Simulation summary

lead cadmium neptunium oxide (Pb$_2$CdNpO$_6$) in P2$_1$/c, no. 14
functional: r2SCAN shifted to the HSE06 gap
long-wavelength refractive index: 2.31
optical permittivity ε$_{opt}$: 5.34
index of refraction at 589 nm: 2.40
long-wavelength Δn: 0.083
birefringence at 589 nm: 0.092
Abbe coefficient: 20

orthorhombic elemental iodine
functional: r2SCAN+rVV10 shifted to the HSE06 gap
long-wavelength refractive index: 3.14
optical permittivity ε$_{opt}$: 9.85
index of refraction at 589 nm: 5.34
long-wavelength Δn: 2.169
birefringence at 589 nm: 5.371
photon energy at which the direct absorption coefficient reaches 1 μm⁻¹: 2.11 eV
experiment: refractive index = 3.34 (at 1800 nm)

filled beta-cristobalite-type CsTaN$_2$
functional: r2SCAN shifted to the HSE06 gap
long-wavelength refractive index: 2.31
optical permittivity ε$_{opt}$: 5.34
index of refraction at 589 nm: 2.48
Abbe coefficient: 9.1
photon energy at which the direct absorption coefficient reaches 1 μm⁻¹: 3.16 eV
computed absorption onset energy minus bandgap: 0.02 eV

RbCaPS4 in P21/m
functional: r2SCAN+rVV10 shifted to the HSE06 gap
long-wavelength refractive index: 2.06
optical permittivity ε$_{opt}$: 4.23
index of refraction at 589 nm: 2.12
long-wavelength Δn: 0.051
birefringence at 589 nm: 0.062
Abbe coefficient: 23

cesium rhodium telluride (CsRhTe$_2$) in R$\bar{3}$m, no. 166
functional: r2SCAN+rVV10 shifted to the HSE06 gap
long-wavelength refractive index: 3.53
optical permittivity ε$_{opt}$: 12.5
index of refraction at 589 nm: 3.85
long-wavelength Δn: 0.779
birefringence at 589 nm: 0.823
photon energy at which the direct absorption coefficient reaches 1 μm⁻¹: 1.21 eV

Cu2 Nb1 O24 P6 Ti3 in R3, no. 146
functional: r2SCAN+U shifted to the HSE06 gap
long-wavelength refractive index: 2.10
optical permittivity ε$_{opt}$: 4.41
index of refraction at 589 nm: 1.58
long-wavelength Δn: 0.467
birefringence at 589 nm: 0.487
photon energy at which the direct absorption coefficient reaches 1 μm⁻¹: 1.18 eV

Cs2RbScF6 in Fm-3m
functional: r2SCAN shifted to the HSE06 gap
long-wavelength refractive index: 1.49
optical permittivity ε$_{opt}$: 2.22
index of refraction at 589 nm: 1.50
Abbe coefficient: 83
photon energy at which the direct absorption coefficient reaches 1 μm⁻¹: 8.98 eV
computed absorption onset energy minus bandgap: 0.16 eV

lead copper oxide (Pb$_3$CuO$_4$) in Cmcm, no. 63
functional: r2SCAN+rVV10 shifted to the HSE06 gap
long-wavelength refractive index: 2.23
optical permittivity ε$_{opt}$: 4.96
index of refraction at 589 nm: 2.42
long-wavelength Δn: 0.309
birefringence at 589 nm: 0.586
photon energy at which the direct absorption coefficient reaches 1 μm⁻¹: 2.67 eV

lithium tungsten fluoride (LiWF$_6$) in P$\bar{1}$, no. 2
functional: r2SCAN+U shifted to the HSE06 gap
long-wavelength refractive index: 1.58
optical permittivity ε$_{opt}$: 2.51
index of refraction at 589 nm: 1.62
long-wavelength Δn: 0.015
birefringence at 589 nm: 0.024
photon energy at which the direct absorption coefficient reaches 1 μm⁻¹: 5.98 eV

magnesium tungsten oxide (MgWO$_4$) in I4$_1$/amd, no. 141
functional: r2SCAN shifted to the HSE06 gap
long-wavelength refractive index: 1.92
optical permittivity ε$_{opt}$: 3.68
index of refraction at 589 nm: 1.95
long-wavelength Δn: 0.053
birefringence at 589 nm: 0.056
Abbe coefficient: 39
experiment: MgWO4 (P2/c): refractive index = 2.2027 (at 633 nm, greatest principal value, prism coupler)

PdSO3 in P21/m
functional: r2SCAN+rVV10 shifted to the HSE06 gap
long-wavelength refractive index: 2.15
optical permittivity ε$_{opt}$: 4.63
index of refraction at 589 nm: 2.32
long-wavelength Δn: 0.657
birefringence at 589 nm: 0.908
photon energy at which the direct absorption coefficient reaches 1 μm⁻¹: 2.70 eV

silver copper aluminum telluride (AgCuAl$_2$Te$_4$) in I$\bar{4}$, no. 82
functional: r2SCAN+rVV10 shifted to the HSE06 gap
long-wavelength refractive index: 2.78
optical permittivity ε$_{opt}$: 7.74
index of refraction at 589 nm: 3.15
long-wavelength Δn: 0.016
birefringence at 589 nm: 0.024
photon energy at which the direct absorption coefficient reaches 1 μm⁻¹: 2.24 eV

GaAlP2 in R3m
functional: r2SCAN shifted to the HSE06 gap
long-wavelength refractive index: 2.82
optical permittivity ε$_{opt}$: 7.98
index of refraction at 589 nm: 3.04
long-wavelength Δn: 0.001
birefringence at 589 nm: 0.004
photon energy at which the direct absorption coefficient reaches 1 μm⁻¹: 2.82 eV

Ca4 I2 Te3 in C2/m, no. 12
functional: r2SCAN+rVV10 shifted to the HSE06 gap
long-wavelength refractive index: 2.22
optical permittivity ε$_{opt}$: 4.94
index of refraction at 589 nm: 2.35
long-wavelength Δn: 0.060
birefringence at 589 nm: 0.086
Abbe coefficient: 13

C$_8$H$_8$O$_3$ in P$\bar{1}$, no. 2
functional: r2SCAN+rVV10 shifted to the HSE06 gap
long-wavelength refractive index: 1.79
optical permittivity ε$_{opt}$: 3.20
index of refraction at 589 nm: 1.85
long-wavelength Δn: 0.489
birefringence at 589 nm: 0.568
Abbe coefficient: 17

francium tantalum fluoride (FrTaF$_6$) in R$\bar{3}$, no. 148
functional: r2SCAN shifted to the HSE06 gap with spin–orbit coupling
long-wavelength refractive index: 1.51
optical permittivity ε$_{opt}$: 2.27
index of refraction at 589 nm: 1.52
long-wavelength Δn: 0.012
birefringence at 589 nm: 0.013
Abbe coefficient: 71

Ca3MgMnO6 in R-3c
functional: r2SCAN+U shifted to the HSE06 gap
long-wavelength refractive index: 2.01
optical permittivity ε$_{opt}$: 4.03
index of refraction at 589 nm: 2.06
long-wavelength Δn: 0.038
birefringence at 589 nm: 0.045
Abbe coefficient: 24

bismuth orthotantalate (BiTaO$_4$) in P$\bar{1}$, no. 2
functional: r2SCAN shifted to the HSE06 gap
long-wavelength refractive index: 2.28
optical permittivity ε$_{opt}$: 5.22
index of refraction at 589 nm: 2.36
long-wavelength Δn: 0.073
birefringence at 589 nm: 0.080
Abbe coefficient: 24

radium strontium gallium oxide (RaSrGa$_4$O$_8$) in Imm2, no. 44
functional: r2SCAN shifted to the HSE06 gap
long-wavelength refractive index: 1.77
optical permittivity ε$_{opt}$: 3.13
index of refraction at 589 nm: 1.79
long-wavelength Δn: 0.028
birefringence at 589 nm: 0.030
Abbe coefficient: 43

zinc carbodiimide (ZnCN$_2$) in I$\bar{4}$2d, no. 122
functional: r2SCAN shifted to the HSE06 gap
long-wavelength refractive index: 1.87
optical permittivity ε$_{opt}$: 3.50
index of refraction at 589 nm: 1.91
long-wavelength Δn: 0.468
birefringence at 589 nm: 0.504
Abbe coefficient: 34

RaPb4Se5 in Immm
functional: r2SCAN+rVV10 shifted to the HSE06 gap
long-wavelength refractive index: 3.47
optical permittivity ε$_{opt}$: 12.0
index of refraction at 589 nm: 4.47
long-wavelength Δn: 0.126
birefringence at 589 nm: 0.436
photon energy at which the direct absorption coefficient reaches 1 μm⁻¹: 1.61 eV

barium magnesium gallium phosphide (Ba$_2$MgGa$_2$P$_4$) in C2/m, no. 12
functional: r2SCAN shifted to the HSE06 gap
long-wavelength refractive index: 3.08
optical permittivity ε$_{opt}$: 9.50
index of refraction at 589 nm: 3.57
long-wavelength Δn: 0.148
birefringence at 589 nm: 0.365
photon energy at which the direct absorption coefficient reaches 1 μm⁻¹: 1.37 eV

Hf1 O12 P3 V1 in R3c, no. 161
functional: r2SCAN shifted to the HSE06 gap
long-wavelength refractive index: 1.96
optical permittivity ε$_{opt}$: 3.85
index of refraction at 589 nm: 2.16
long-wavelength Δn: 0.056
birefringence at 589 nm: 0.092
photon energy at which the direct absorption coefficient reaches 1 μm⁻¹: 2.66 eV

C$_6$H$_8$N$_2$NiO$_4$S in Cmcm, no. 63
functional: r2SCAN+rVV10 shifted to the HSE06 gap
long-wavelength refractive index: 1.82
optical permittivity ε$_{opt}$: 3.32
index of refraction at 589 nm: 1.87
long-wavelength Δn: 0.208
birefringence at 589 nm: 0.261
Abbe coefficient: 22

promethium dysprosium vanadium oxide (PmDyV$_2$O$_8$) in I$\bar{4}$m2, no. 119
functional: r2SCAN shifted to the HSE06 gap
long-wavelength refractive index: 2.02
optical permittivity ε$_{opt}$: 4.09
index of refraction at 589 nm: 2.07
long-wavelength Δn: 0.166
birefringence at 589 nm: 0.181
Abbe coefficient: 29

Ba12 Ca3 O36 Ru8 Sr1 in P$\bar{3}$m1, no. 164
functional: r2SCAN shifted to the HSE06 gap
long-wavelength refractive index: 2.23
optical permittivity ε$_{opt}$: 4.97
index of refraction at 589 nm: 2.38
long-wavelength Δn: 0.122
birefringence at 589 nm: 0.224
photon energy at which the direct absorption coefficient reaches 1 μm⁻¹: 2.78 eV

K2PaF6 in P-62m
functional: r2SCAN shifted to the HSE06 gap
long-wavelength refractive index: 1.51
optical permittivity ε$_{opt}$: 2.27
index of refraction at 589 nm: 1.52
long-wavelength Δn: 0.028
birefringence at 589 nm: 0.040
Abbe coefficient: 46

europium gadolinium aluminum oxide (EuGdAl$_3$O$_7$) in P2$_1$, no. 4
functional: r2SCAN shifted to the HSE06 gap
long-wavelength refractive index: 1.81
optical permittivity ε$_{opt}$: 3.29
index of refraction at 589 nm: 2.06
long-wavelength Δn: 0.060
birefringence at 589 nm: 0.249
photon energy at which the direct absorption coefficient reaches 1 μm⁻¹: 2.18 eV

rubidium lithium zirconium bromide (RbLiZrBr$_6$) in P$\bar{3}$1c, no. 163
functional: r2SCAN+rVV10 shifted to the HSE06 gap
long-wavelength refractive index: 1.83
optical permittivity ε$_{opt}$: 3.36
index of refraction at 589 nm: 1.90
long-wavelength Δn: 0.009
birefringence at 589 nm: 0.013
Abbe coefficient: 18

Ba2 F2 O1 in P4$_2$/mcm, no. 132
functional: r2SCAN shifted to the HSE06 gap
long-wavelength refractive index: 1.65
optical permittivity ε$_{opt}$: 2.73
index of refraction at 589 nm: 1.69
long-wavelength Δn: 0.027
birefringence at 589 nm: 0.031
Abbe coefficient: 22

cesium copper neptunium telluride (CsCuNpTe$_3$) in Cmcm, no. 63
functional: r2SCAN+rVV10 shifted to the HSE06 gap
long-wavelength refractive index: 2.79
optical permittivity ε$_{opt}$: 7.78
index of refraction at 589 nm: 2.89
long-wavelength Δn: 0.475
birefringence at 589 nm: 0.503
photon energy at which the direct absorption coefficient reaches 1 μm⁻¹: 1.61 eV

C7H8Br3N in P21/c
functional: r2SCAN+rVV10 shifted to the HSE06 gap
long-wavelength refractive index: 1.87
optical permittivity ε$_{opt}$: 3.50
index of refraction at 589 nm: 1.94
long-wavelength Δn: 0.176
birefringence at 589 nm: 0.216
Abbe coefficient: 14